PdCu₄Ga₂ (No. 166), wavelength: 800, thickness: 10 by PBEsol, for the best-conducting or the mean polarisation (remark: above a zero of ε1 at 3.01 eV that is too damped to count) → lowest plasmon energy for the most conductive or the average polarisation 14.22 eV
tungstyl chloride (No. 9) by HSE06+D3 → theoretical Eg 3.33 eV [observed: band gap = 2.8 eV (UV-vis diffuse reflectance)]
VMoO₅(OH) (No. 1) by HSE → theoretical direct gap Eg^dir 2.90 eV
CuSH (No. 160) by r2SCAN+rVV10 → DOS effective mass of electrons mde 0.30 m₀, m*e along the lightest axis 0.19 m₀, heaviest principal electron mass 0.79 m₀, energy separation to the next conduction band at the CBM 4.48 eV, density of states effective mass of holes mdh 4.35 m₀, hole effective mass in the lightest direction 0.41 m₀
Li₃Sn₂Cl₇ (No. 8) by GGA-PBEsol → average volume per atom 21.0 Å3/atom
RbMgSF (No. 156) by r²SCAN → formation energy from the elements -2.34 eV atom⁻¹
NaSn₂Br₅ (No. 15) by r2SCAN+rVV10 → density 4.57 g/cm3, formation energy ΔEcp relative to the most competing phases 14 meV atom⁻¹, crystal binding energy relative to isolated atoms 2.99 eV atom⁻¹
dicalcium stannide (No. 194) by r2SCAN+rVV10, for the best-conducting or the mean polarisation → interband onset energy (interband ε₂ = 1, best-conducting or average polarisation) 0.58 eV